DFT results

compound	space group	system	functional	cell volume per atom [Å^3/atom]	experimental value
In<sub>4</sub>Te<sub>3</sub>	R-3m, #166	-	PBE+D3(BJ)	29.9	In4Te3 (Pnnm): volume = 31.62 Å³/atom (diffraction)
CaTiMoO6	P312	+2% uniaxial strain along [0001]	GGA-PBEsol	12.6	-
scheelite SrWO4	I41/a	+3.6% uniaxial strain along [001]	PET-MAD-S 1.6 (machine-learned potential)	14.9	-
B2 RuSi	-	-	PET-MAD-S 1.6 (machine-learned potential)	12.4	-